Simulation summary

lead(II) telluride in Cmcm by RPBE → computed bandgap energy 0.00 eV; vs observed: PbTe (rock salt, Fm-3m): band gap = 0.19 eV (4 K, earlier experiment)
In4TeSe2S in Fmm2, -3% biaxial strain in the (001) plane by LAK → computed bandgap energy 0.19 eV